Simulation summary

chalcopyrite MgSiAs₂ was studied in r2SCAN, where its lattice thermal conductivity along a at 300 K by the Boltzmann equation in r2SCAN equals 20.94 W/(m K), its lattice thermal conductivity along b at 300 K by the Boltzmann equation in r2SCAN equals 20.94 W/(m K), its lattice thermal conductivity along c at 300 K by the Boltzmann equation in r2SCAN equals 21.36 W/(m K), its free path beyond which half of the heat is carried at 300 K by the Boltzmann equation in r2SCAN equals 231.1 nm, its mean lattice thermal conductivity with one isotope of each element at 300 K by the Boltzmann equation in r2SCAN equals 21.32 W/(m K) and its share of the heat-carrying phonons' scattering that is by four-phonon collisions at 300 K by the Boltzmann equation in r2SCAN equals 10.6 %. gamma-GaSe was studied in r²SCAN+D4, where its lattice thermal conductivity along a at 300 K by the Boltzmann equation in r2SCAN equals 26.63 W/(m K), its lattice thermal conductivity along b at 300 K by the Boltzmann equation in r2SCAN equals 26.63 W/(m K), its lattice thermal conductivity along c at 300 K by the Boltzmann equation in r2SCAN equals 1.77 W/(m K), its share of the heat-carrying phonons' scattering that is by four-phonon collisions at 300 K by the Boltzmann equation in r2SCAN equals 9.4 %, its free path beyond which half of the heat is carried at 300 K by the Boltzmann equation in r2SCAN equals 120.3 nm and its mean lattice thermal conductivity with one isotope of each element at 300 K by the Boltzmann equation in r2SCAN equals 19.29 W/(m K). As measured, GaSe (P-6m2) has a thermal conductivity of 16.2 W/(m K) (single crystal, in the basal plane, 300 K, read from curves of Guseinov & Rasulov 1966) and a thermal conductivity of 2 W/(m K) (single crystal, along c, 300 K, read from curves of Guseinov & Rasulov 1966). A-Nd₂O₃ was studied in r2SCAN, where its lattice thermal conductivity along a at 300 K by the Boltzmann equation in r2SCAN equals 5.47 W/(m K), its lattice thermal conductivity along b at 300 K by the Boltzmann equation in r2SCAN equals 5.47 W/(m K), its lattice thermal conductivity along c at 300 K by the Boltzmann equation in r2SCAN equals 5.21 W/(m K), its free path beyond which half of the heat is carried at 300 K by the Boltzmann equation in r2SCAN equals 15.2 nm, its mean lattice thermal conductivity with one isotope of each element at 300 K by the Boltzmann equation in r2SCAN equals 5.42 W/(m K) and its share of the heat-carrying phonons' scattering that is by four-phonon collisions in r2SCAN at 300 K equals 13.2 %. tetragonal In₂SnS (space group I4̄2d) was studied in r²SCAN+rVV10 (remark: without scattering by electrons), where its lattice thermal conductivity along a at 300 K by the Boltzmann equation in r2SCAN equals 4.41 W/(m K), its lattice thermal conductivity along b at 300 K by the Boltzmann equation in r2SCAN equals 4.41 W/(m K), its lattice thermal conductivity along c at 300 K by the Boltzmann equation in r2SCAN equals 4.13 W/(m K), its mean lattice thermal conductivity with one isotope of each element at 300 K by the Boltzmann equation in r2SCAN equals 4.35 W/(m K) and its lattice thermal conductivity in its best direction at 300 K by the Boltzmann equation in r2SCAN equals 4.41 W/(m K). trigonal SrMg₂P₂ (space group P3̄m1) was studied in r²SCAN+rVV10, where its lattice thermal conductivity along a at 300 K by the Boltzmann equation in r2SCAN equals 8.41 W/(m K), its lattice thermal conductivity along b at 300 K by the Boltzmann equation in r2SCAN equals 8.41 W/(m K), its lattice thermal conductivity along c at 300 K by the Boltzmann equation in r2SCAN equals 6.77 W/(m K), its free path beyond which half of the heat is carried at 300 K by the Boltzmann equation in r2SCAN equals 52.3 nm, its mean lattice thermal conductivity with one isotope of each element at 300 K by the Boltzmann equation in r2SCAN equals 7.97 W/(m K) and its share of the heat-carrying phonons' scattering that is by four-phonon collisions at 300 K by the Boltzmann equation in r2SCAN equals 3.8 %. Within r2SCAN, Ga2AlN3 (space group Imm2) is found to have a lattice thermal conductivity along a at 300 K by the Boltzmann equation in r2SCAN of 149.62 W/(m K), a lattice thermal conductivity along b at 300 K by the Boltzmann equation in r2SCAN of 113.78 W/(m K), a lattice thermal conductivity along c at 300 K by the Boltzmann equation in r2SCAN of 116.80 W/(m K), a free path beyond which half of the heat is carried at 300 K by the Boltzmann equation in r2SCAN of 376.0 nm, a mean lattice thermal conductivity with one isotope of each element at 300 K by the Boltzmann equation in r2SCAN of 136.72 W/(m K) and a share of the heat-carrying phonons' scattering that is by four-phonon collisions at 300 K by the Boltzmann equation in r2SCAN of 2.4 %. monoclinic Li₂Ni₃F₈ (space group C2/m) was studied in r2SCAN (remark: without scattering by spins), where its lattice thermal conductivity along a at 300 K by the Boltzmann equation in r2SCAN equals 4.96 W/(m K), its lattice thermal conductivity along b at 300 K by the Boltzmann equation in r2SCAN equals 11.89 W/(m K), its lattice thermal conductivity along c at 300 K by the Boltzmann equation in r2SCAN equals 12.59 W/(m K), its mean lattice thermal conductivity with one isotope of each element at 300 K by the Boltzmann equation in r2SCAN equals 9.51 W/(m K) and its lattice thermal conductivity in its best direction at 300 K by the Boltzmann equation in r2SCAN equals 12.59 W/(m K). trigonal ordered CdTe₀.₂Se₀.₈ (space group P3m1) was studied in r²SCAN+rVV10, where its lattice thermal conductivity along a at 300 K by the Boltzmann equation in r2SCAN equals 3.32 W/(m K), its lattice thermal conductivity along b at 300 K by the Boltzmann equation in r2SCAN equals 3.32 W/(m K), its lattice thermal conductivity along c at 300 K by the Boltzmann equation in r2SCAN equals 2.50 W/(m K), its free path beyond which half of the heat is carried at 300 K by the Boltzmann equation in r2SCAN equals 54.4 nm, its mean lattice thermal conductivity with one isotope of each element at 300 K by the Boltzmann equation in r2SCAN equals 3.10 W/(m K) and its share of the heat-carrying phonons' scattering that is by four-phonon collisions at 300 K by the Boltzmann equation in r2SCAN equals 32.3 %. Within r2SCAN, Mg3TeO6 (space group R-3) is found to have a lattice thermal conductivity along a at 300 K by the Boltzmann equation in r2SCAN of 8.39 W/(m K), a lattice thermal conductivity along b at 300 K by the Boltzmann equation in r2SCAN of 8.39 W/(m K), a lattice thermal conductivity along c at 300 K by the Boltzmann equation in r2SCAN of 8.41 W/(m K), a free path beyond which half of the heat is carried at 300 K by the Boltzmann equation in r2SCAN of 44.5 nm, a mean lattice thermal conductivity with one isotope of each element at 300 K by the Boltzmann equation in r2SCAN of 8.50 W/(m K) and a share of the heat-carrying phonons' scattering that is by four-phonon collisions at 300 K by the Boltzmann equation in r2SCAN of 4.9 %. monoclinic ordered In₀.₂₅Al₀.₇₅N (space group Cm) was studied in r2SCAN, where its lattice thermal conductivity along a at 300 K by the Boltzmann equation in r2SCAN equals 70.31 W/(m K), its lattice thermal conductivity along b at 300 K by the Boltzmann equation in r2SCAN equals 109.28 W/(m K), its lattice thermal conductivity along c at 300 K by the Boltzmann equation in r2SCAN equals 77.31 W/(m K), its free path beyond which half of the heat is carried at 300 K by the Boltzmann equation in r2SCAN equals 326.3 nm, its mean lattice thermal conductivity with one isotope of each element at 300 K by the Boltzmann equation in r2SCAN equals 85.77 W/(m K) and its share of the heat-carrying phonons' scattering that is by four-phonon collisions at 300 K by the Boltzmann equation in r2SCAN equals 3.0 %. rhombohedral MgAl₁₀O₁₆ (space group R3m) was studied in r2SCAN, where its lattice thermal conductivity along a at 300 K by the Boltzmann equation in r2SCAN equals 26.04 W/(m K), its lattice thermal conductivity along b at 300 K by the Boltzmann equation in r2SCAN equals 26.04 W/(m K), its lattice thermal conductivity along c at 300 K by the Boltzmann equation in r2SCAN equals 25.18 W/(m K), its free path beyond which half of the heat is carried at 300 K by the Boltzmann equation in r2SCAN equals 99.9 nm, its mean lattice thermal conductivity with one isotope of each element at 300 K by the Boltzmann equation in r2SCAN equals 25.82 W/(m K) and its share of the heat-carrying phonons' scattering that is by four-phonon collisions at 300 K by the Boltzmann equation in r2SCAN equals 2.2 %. ZnTe was studied in r2SCAN, where its lattice thermal conductivity along a at 300 K by the Boltzmann equation in r2SCAN equals 19.07 W/(m K), its lattice thermal conductivity along b at 300 K by the Boltzmann equation in r2SCAN equals 19.07 W/(m K), its lattice thermal conductivity along c at 300 K by the Boltzmann equation in r2SCAN equals 19.07 W/(m K), its free path beyond which half of the heat is carried at 300 K by the Boltzmann equation in r2SCAN equals 464.3 nm, its mean lattice thermal conductivity with one isotope of each element at 300 K by the Boltzmann equation in r2SCAN equals 19.89 W/(m K) and its share of the heat-carrying phonons' scattering that is by four-phonon collisions at 300 K by the Boltzmann equation in r2SCAN equals 23.0 %. Experimentally, it has a thermal conductivity of 0.18 W/(cm K), or 18 W/(m K) (cubic, 300 K) and a thermal conductivity of 18 W/(m K) (300 K).